{"formula": "TiIrRhIn", "sg": "I-4m2", "case": "(001) biaxial strain, ε = -0.5%", "xc": "PBEsol", "calculated band gap [eV]": 0.0}
{"formula": "MgCu2SiS2Se2", "sg": "C2", "xc": "PBEsol", "volume [Å³ per atom]": 20}
{"formula": "Ga5AlP4As2", "sg": "P3m1", "case": "-2% uniaxial strain along [11-20]", "xc": "HSE06", "mean transverse strain [%]": 0.413}
{"formula": "Co2HfSi2", "sg": "I4/mmm", "case": "(100) biaxial strain, ε = -0.75%", "xc": "HSE06", "lowest optical phonon at the zone centre (negative if imaginary) [cm⁻¹]": 143.8}
{"formula": "Sc4Bi3Te", "sg": "Cmmm", "xc": "HSE06", "energy of formation [eV per atom]": -1.0}
{"formula": "A-type yttrium(III) oxide", "xc": "PBEsol", "lowest optical phonon at the zone centre (negative if imaginary) [cm⁻¹]": 140.1, "mean lattice thermal conductivity at 300 K [W/(m K)]": 5.929, "lattice thermal conductivity across the c axis at 300 K [W/(m K)]": 5.924, "lattice thermal conductivity along the c axis at 300 K [W/(m K)]": 5.940, "mean lattice thermal conductivity at 300 K with a single isotope of each element [W/(m K)]": 5.931, "measured": "Y2O3 (Ia-3): thermal conductivity 14 W/(m K) (293 K), thermal conductivity 12.8 W/(m K) (295 K); Y2O3 (bixbyite, Ia-3): thermal conductivity 13.6 W/(m K) (298 K)"}
{"formula": "YSbO2S", "sg": "P3m1", "xc": "PBEsol", "bulk modulus [GPa]": 113}
{"formula": "CsLi2AsBr6", "sg": "R-3", "xc": "r²SCAN+D3(BJ)", "static permittivity": 10}